Computed values

DFT (PBE) run on cubic MgLiBi(110) slab in F-43m, no. 216, film thickness 4.6 Å (remark: doubtful: the cells may differ in a second way, such as a distortion that only some of them made, so their differences needn't come from the stated change) finished: mean distance to the closest neighbouring atom = 2.859 Å, slab thickness between the outermost nuclei = 3.080 Å, minimum atomic pair distance r_min = 2.855 Å
PET-OMAD-S (machine-learned potential) run on R8 Ge in R-3, (11-20) surface, 12.5 Å film, hydrogen-capped finished: surface energy referenced to the bulk and molecular H2 = 0.444 J/m2
DFT-LDA run on lithium iron arsenide (LiFeAs), (100) surface slab, roughly 8 angstroms thick finished: electronic density of states near the Fermi level (within about 0.2 eV) = 0.704 states/eV per atom, electron spin polarization in an energy window around E_F = -33.61 %, highest spin magnetic moment among all atomic sites = 1.972 μ_B
DFT (PBE) run on TaNbSSe3 in P3m1 (remark: doubtful) finished: electronic density of states near the Fermi level (within about 0.4 eV) = 0.673 states/eV per atom
r2SCAN meta-GGA run on tetragonal PtNiAl2 in I4/mmm, no. 139 finished: volume = 13.2 Å³/atom
DFT (PBE) run on NiCu4, (001) surface slab, ~11 Å slab cut parallel to {311} of the cubic parent structure, with Fe occupying the outermost Cu sites finished: calculated bandgap energy = 0.00 eV
HSE06 hybrid DFT run on orthorhombic Sr2PdO3(010) slab in Immm, no. 71, film thickness 7.9 Å finished: calculated bandgap energy = 1.53 eV
HSE06@PBE run on AgAlCl4 in C2/m, sheet, 1 layer finished: ionisation energy = 7.58 eV
DFT-LDA run on monoclinic ordered Hf0.5Zr0.5SiO4 in Cm, no. 8 finished: calculated maximum gap around the Fermi energy = 4.151 eV, calculated energy gap between occupied and unoccupied states = 4.151 eV
DFT (PBEsol) run on orthorhombic ordered ZnSe0.5S0.5 in Pmn21, no. 31 finished: heat of formation = -0.73 eV atom⁻¹
DFT (PBE) run on K6InAs3 in P21/m finished: density ρ = 2.752 g cm⁻³, mean distance to the closest neighbouring atom = 3.087 Å, cell length a = 10.27 Å, unit-cell edge length b = 5.883 Å, c-axis length = 11.67 Å, β angle of the conventional unit cell = 100.6 degrees
r2SCAN meta-GGA run on β-Ga2O3 in C2/m, (001) surface, 11.2 Å film finished: electron affinity = 5.16 eV; vs measured: Ga2O3 (C2/m): electron affinity 4 eV (approximate)
DFT-LDA run on monoclinic Ti2BC(100) slab in P21/m, no. 11, film thickness 13.1 Å (remark: doubtful: it includes the strain energy of another functional's geometry) finished: specific surface energy = 2.01 J/m2
revPBE+D3 run on monoclinic AlGaO3 in C2/m finished: calculated bandgap energy = 3.03 eV; vs measured: AlGaO3 (alloy, R-3c): band gap 6.45 eV (film, XPS energy-loss onset)
DFT (PBEsol) run on trigonal Cu3In2AlO6 in P-3m1, no. 164, neutral Al vacancy, supercell size: 48 atoms, reference: pure elements finished: defect formation enthalpy ΔH_f = 8.42 eV
DFT (PBE) run on monoclinic In3Al3As5Sb in Cm, no. 8, substitutional Zn impurity at the Al site (site 3 of 3), doped with 11.1% zinc finished: calculated maximum gap around the Fermi energy = 0.264 eV, calculated energy gap between occupied and unoccupied states = 0.000 eV
MACE-MPA-0 (machine-learned potential) run on BC2N in P2221, (110) surface, 7.7 Å film finished: specific surface energy = 1.86 J/m2
HSE06 hybrid DFT run on monoclinic ordered W0.5Mo0.5S1.5Se0.5 in Cm, no. 8 finished: calculated maximum gap around the Fermi energy = 1.333 eV, calculated energy gap between occupied and unoccupied states = 1.333 eV
HSE06 hybrid DFT run on ordered Cd0.5Hg0.5S, (11-20) surface slab, roughly 8 angstroms thick finished: calculated bandgap energy = 2.32 eV
DFT (PBE) run on tetragonal tungsten trisulfide (WS3) in P4/ncc, no. 130, two-dimensional (2D) nanosheet, 1-layer finished: calculated minimum vertical band gap = 1.137 eV
DFT (PBEsol) run on cubic PbZr3O4F6 in Fm-3m, no. 225, neutral F vacancy, calculated in a cell of 28 atoms finished: mean outward relaxation of the nearest neighbours around the defect = 0.123 Å, largest atomic shift in the host crystal = 0.165 Å
RPBE run on rhombohedral aluminum carbide in R-3m, no. 166, neutral interstitial C, C-rich case, periodic cell with 28 atoms (remark: doubtful: it includes the strain energy of another functional's geometry) finished: defect formation enthalpy ΔH_f = 4.01 eV
PET-MAD-S 1.6 (machine-learned potential) run on MnP-type IrSi in Pnma finished: volume = 14.4 Å³/atom; vs measured: volume 13.99 Å³/atom (diffraction)
DFT (PBEsol) run on orthorhombic lithium chromate (Li2CrO4) in Cmcm, no. 63, neutral O vacancy (2-fold site), supercell size: 28 atoms, reference: pure elements finished: defect formation enthalpy ΔH_f = 3.27 eV